| compound | space group | system | functional | remark | result | experiment |
|---|---|---|---|---|---|---|
| YNbO4 | P2/c | - | r²SCAN | - | electron effective mass m* 1.99 m_0 | - |
| Cs3F2Br | P-3m1 | - | SevenNet-0+D3(BJ) (machine-learned potential) | - | E_form -2.45 eV per atom | - |
| SrMgAu2Al2 | P-3m1 | - | r²SCAN | - | volume per atom 21.7 A^3/atom | - |
| Mg2AgAlSe4 | I-42m | +2.4% (001) biaxial strain | BEEF-vdW | - | E(ε) − E(0) 4.017 meV atom⁻¹; direction-averaged in-plane stress σ_ip (positive for tension) 0.997 GPa | - |
| ordered Si0.5Ge0.5O2 | I-4 | (1,1) superlattice | DD-RSH-CAM | - | calculated energy band gap 9.86 eV | - |
| BN | Fmm2 | +3.6% shear strain between [001] and [010] | DFT-LDA | without LO-TO splitting | highest-frequency Γ mode without LO–TO splitting 1419 cm-1 | unstrained BN (hexagonal, AA' stacking, P63/mmc): highest zone-centre phonon = 1367 cm⁻¹ (infrared spectroscopy) |
| MoFeCoPb | F-43m | lattice fixed to that of CrFeCoPb | r2SCAN+rVV10 | - | D(E) averaged from about 0.2 eV below to about 0.2 eV above E_F 0.765 states/eV per atom; mean magnitude of the group velocity on the Fermi surface 2.181 10⁵ m/s; near-E_F spin polarization 85.29 %; largest on-site spin moment 1.540 μ_B | - |
| BeCdSSe | Pmc21 | - | r2SCAN+D3(BJ)+SOC | - | E_form -0.91 eV per atom | - |
| Ba2N2H | C2/c | - | GGA-PBEsol | - | volume per atom 19.8 A^3/atom | - |
| ScZrN | P-6m2 | - | TPSS | - | D(E) averaged from about 0.2 eV below to about 0.2 eV above E_F 0.370 states/eV per atom | - |
| ordered HfS1.5Te0.5 | P3m1 | - | r2SCAN+D3(BJ) | - | lowest Γ-point phonon frequency excluding acoustic modes (imaginary reported as negative) 21.05 cm-1 | - |
| AgAlS2 (silver thioaluminate) | P-4m2 | P = 0.5 GPa | BEEF-vdW | - | calculated energy band gap 1.70 eV | AgAlS2 (chalcopyrite, I-42d) at ambient pressure: band gap = 3.13 eV |
| Ta3Mo2 | I4/mmm | - | GGA-PBEsol | - | lowest Γ-point phonon frequency excluding acoustic modes (imaginary reported as negative) 69.15 cm-1 | - |
| CaCu2Sn | P4/mmm | - | HSE | - | E_form -0.06 eV per atom | - |
| In3VNi2Se6 | P-62m | - | DFT-LDA | - | E_form -0.25 eV per atom | - |
| SrPtSn2Si | I4mm | - | HSE12s | without LO-TO splitting | highest-frequency Γ mode without LO–TO splitting 356 cm-1 | - |
| HfNb2Te6 | P-31m | - | HISS | - | calculated energy band gap 0.00 eV | - |
| LiNb3O8 | Cm | - | HSE | - | calculated energy band gap 3.83 eV | LiNb3O8 (P21/c): band gap = 3.71 eV (powder, diffuse reflectance) |
| CuBS2 | I-42d | - | GGA-PBEsol | - | lowest Γ-point phonon frequency excluding acoustic modes (imaginary reported as negative) 100.0 cm-1; average lattice thermal conductivity at 300 K 12.19 W m-1 K-1; phonon thermal conductivity perpendicular to the c-axis at 300 K 11.61 W m-1 K-1; lattice contribution to the c-axis thermal conductivity at 300 K 13.35 W m-1 K-1; average lattice thermal conductivity of the isotopically pure crystal at 300 K 12.36 W m-1 K-1 | - |
| Ni5Pt3Al2 | Pm | - | r2SCAN+rVV10 | - | D(E) averaged from about 0.4 eV below to about 0.4 eV above E_F 1.125 states/eV per atom; mixing enthalpy with respect to I4/m Ni4Al and I4/m Pt4Al -62.71 meV atom⁻¹ | - |
| W2MoPd | P4/mmm | - | r²SCAN | - | ρ_calc 15.19 g/cm^3; average nearest-neighbor distance ⟨d_NN⟩ 2.725 Å; cell parameter a 3.272 Å; cell parameter along the c axis 5.821 Å; average of the 14 shortest interatomic distances from the W site 2.912 Å | - |
| CuGa2AsS2 | I-4m2 | +2% uniaxial deformation along [100], cell otherwise fixed | HISS | - | calculated minimum vertical band gap 1.554 eV; E(ε) − E(0) 3.804 meV atom⁻¹; tension-positive uniaxial stress 3.010 GPa | - |
| NbMoW | Imma | - | vdW-DF2 | - | D(E) averaged from about 0.2 eV below to about 0.2 eV above E_F 1.276 states/eV per atom | - |
| NaAlGeO4 | I-4 | lattice fixed to that of NaGaGeO4 | HSE | - | calculated energy band gap 5.91 eV | - |
| Ga2Al4P3As3 | P-4m2 | - | r²SCAN | - | electron effective mass m* 0.31 m_0 | - |
| Sc2HfGaC | P4/mmm | - | GGA-PBEsol | - | volume per atom 17.2 A^3/atom | - |
| TaRu3Al2 | Cmmm | - | GGA-PBEsol | - | D(E) averaged from about 0.2 eV below to about 0.2 eV above E_F 0.349 states/eV per atom; isotropic shear modulus μ (Hill approximation) 121.2 GPa; VRH Young's modulus 311.6 GPa; direction-averaged Drude plasma frequency 4.363 eV; ρ_0λ averaged over transport directions 15.76 10⁻¹⁶ Ω m²; Poisson's ratio ν_H in the Hill approximation 0.285 | - |
| CsMgSbBr6 | P312 | - | GGA-PBEsol | - | lowest Γ-point phonon frequency excluding acoustic modes (imaginary reported as negative) 25.46 cm-1; average electronic part of the relative permittivity 3.460; zero-frequency electronic refractive index (directional average) 1.860; double refraction (n_e − n_o) -0.214 | - |
| La3In2Ga | P-3m1 | under uniaxial strain of -1.5% in the [11-20] direction | HSE | - | lowest Γ-point phonon frequency excluding acoustic modes (imaginary reported as negative) 61.77 cm-1 | - |
| Ti3IrRh2 | P4/mmm | - | GGA-PBEsol | - | volume per atom 14.5 A^3/atom | - |
| Cs3SO4F | P-43m | - | SevenNet-0 (machine-learned potential) | - | isotropic shear modulus μ (Hill approximation) 10.48 GPa; VRH Young's modulus 27.40 GPa; elastic modulus C11 36.94 GPa; elastic modulus C12 16.98 GPa; elastic modulus C44 10.84 GPa; Poisson's ratio ν_H in the Hill approximation 0.307 | - |
| Na2SrSiO4 | I-42m | - | GGA-PBEsol | - | bulk modulus 76 GPa | - |